Computed values

We ran r²SCAN on ordered GaP0.2As0.8 in #44 and found that its a is 3.979 Å, its b is 19.88 Å, its length of lattice vector c is 5.617 Å, its density is 5.077 g/cm^3 and its mean nearest-neighbour (NN) spacing is 2.417 Å.
We ran r²SCAN on cuprous oxide in #224 (applied [110]–[001] shear of +4.5%) and found that its harmonic mean of the directional hole effective masses is 0.429 mₑ, its strain energy Es is 0.541 meV/atom and its shear stress component is 0.309 GPa. Experimentally, unstrained Cu2O (cuprite, Pn-3m) has a hole mass of 0.58 m_e.